First-principles data

In the lab, Co (Fm-3m) shows a C44 of 92 GPa (298 K), a Poisson's ratio of 0.337 (β (fcc), 298 K) and a Debye temperature of 410 K (cubic). In the lab, Co (P63/mmc) shows a longitudinal speed of sound of 5.73 km/s (298 K) and a transverse speed of sound of 3000 m/s. In the lab, Co (cubic close-packed (fcc), nanocrystalline, Fm-3m) shows an ordered moment of 1.8 μB (film, 21.6 nm, for Co, 300 K, SQUID magnetometry). DFT-LDA gives Co (Fm-3m) an elastic constant C44 of 180.3 GPa, a largest spin moment on one atom of 1.552 μB, a Poisson's ratio (Hill average) of 0.298, a longitudinal speed of sound in a polycrystal of 6.697 km/s, a transverse speed of sound in a polycrystal of 3.591 km/s and an elastic Debye temperature of 553.1 K.
PBE+D3(BJ) predicts that a sheet of VPt2Se6 (C2/m) (2 layers) has a cleavage energy of 0.5 J/m2.
PBE0@PBE gives yttrium oxyselenide (#164) a calculated smallest direct gap of 4.082 eV.
When C (P63/mmc) is measured, the volume is 5.56 Å³/atom (diffraction). DFT (PBEsol) predicts that lonsdaleite (C) (P63/mmc) has a volume of 6 Å³/atom.
Experimentally, TiNiSn (F-43m) has a volume of 17.47 Å³/atom (diffraction). DFT (PBEsol) predicts that half-Heusler titanium nickel tin has a volume of 17 Å³/atom.
r2SCAN meta-GGA predicts that a (0001)-oriented Si3As3N surface (#176) (3.8 Å film) has an ionization energy of 6.0 eV.
DFT-LDA gives NiFe2 (#164) a volume of 10 Å³/atom.
DFT (PBE) predicts that barium metaniobate (#162) has an elastic Debye temperature of 345.2 K.
DFT (PBEsol) gives a neutral Ba interstitial in BaI2 (P31m) (27-atom cell, Ba-rich) (remark: doubtful: it includes the strain energy of another functional's geometry) a defect formation energy of 0.2 eV.
r2SCAN meta-GGA gives a (010)-oriented Sn8AuPd surface (#21) (17.3 Å film) a work function of 4.1 eV.
Experiment gives AlGaO3 (alloy, R-3c) a band gap of 6.45 eV (film, XPS energy-loss onset). DFT (PBE) gives F_{O} (site 2 of 2) in AlGaO3 (#155) (16.7% F) a calculated widest gap near the Fermi level of 2.206 eV and a calculated gap between filled and empty levels of 0.000 eV.
MACE-MPA-0 (machine-learned potential) gives a (010)-oriented NiCoB surface (#46) (9.8 Å film) a surface energy of 3.1 J/m2.
Experimentally, CaMnO3 (Pnma) has a band gap of 1.55 eV (onset of optical conductivity). r2SCAN meta-GGA gives calcium manganite (#62) (remark: not the ground state) a calculated widest gap near the Fermi level of 1.017 eV and a calculated gap between filled and empty levels of 1.017 eV.
DFT (PBE) predicts that a neutral V vacancy in rutile VO2 (P42/mnm) (24-atom cell) has a density of states within about 0.4 eV of the Fermi level of 0.308 states/eV per atom, a spin polarisation near the Fermi level of 63.46 %, a net spin moment of the cell of 2.995 μB and a largest spin moment on one atom of 0.972 μB.
SevenNet-0 (machine-learned potential) predicts that MoTiN2 (#164) has a volume of 10 Å³/atom.
DFT (PBE) predicts that a (110) film of MoNiSi (about 10 Å thick (on the ordered crystal's own axes), with Nb for the outermost Mo) has a net moment of 0.1 μB/atom.
DFT (PBEsol) gives TaTiSi4 (#38) a density of states within about 0.4 eV of the Fermi level of 0.405 states/eV per atom.
In experiments on Cs2AgInCl6 (Fm-3m), the volume is 28.68 Å³/atom (213 K, diffraction). PET-OMat-S (machine-learned potential) gives Cs2AgInCl6 double perovskite (Fm-3m) a volume of 30 Å³/atom.
DFT (PBEsol) predicts that neutral Si_{Sn} in ordered Sn0.25Si0.75 (#164) (32-atom cell, Sn-rich) has a defect formation energy of -0.6 eV.
DFT (PBEsol) gives neutral V_{I} in a sheet of magnesium iodide (36-atom cell) an ionization energy of 4.1 eV.
Experiment gives Mg0.5Zn0.5O (alloy) a band gap of 4.5 eV (film). r2SCAN meta-GGA gives MgZnO2 (P-4m2) a calculated band gap of 2.5 eV.
DFT (PBE) gives Zn2GaAlIn2O8 (C2/m) a mean distance from Al to its 6 nearest neighbours of 1.984 Å and a mean distance from In to its 6 nearest neighbours of 2.171 Å.
SCAN predicts that a neutral Se vacancy in W3MoS7Se (P3m1) (48-atom cell, from the pure elements) (remark: doubtful: it includes the strain energy of another functional's geometry) has a defect formation energy of 2.4 eV.
r2SCAN meta-GGA predicts that ordered Al0.25In0.5Ga0.25Te (#23) has a volume of 31 Å³/atom.